Calculated properties

formula & symmetry & functional & result & measured \\
\hline
ordered Mg$_{0.5}$Hg$_{0.5}$ & #221 & anisotropic Eliashberg theory in PBEsol & superconducting critical temperature T$_c$ (anisotropic Migdal–Eliashberg) 0.7 K & superconducting temperature 1.39 K (CsCl type) \\
KCuZrSe$_3$ & #63 & r²SCAN+rVV10 & V/N 23.7 A^3/atom & - \\
Na$_3$Li$_4$Mg$_3$Cl$_{13}$ & #173 & HSE06 & calculated smallest direct band-gap energy E$_g$,dir 6.26 eV & - \\
vacancy-ordered double perovskite Cs$_2$TeCl$_6$ & #225 & HSE06 & calculated bandgap energy 3.29 eV & optical gap 2.51 eV (powder, optical absorption edge) \\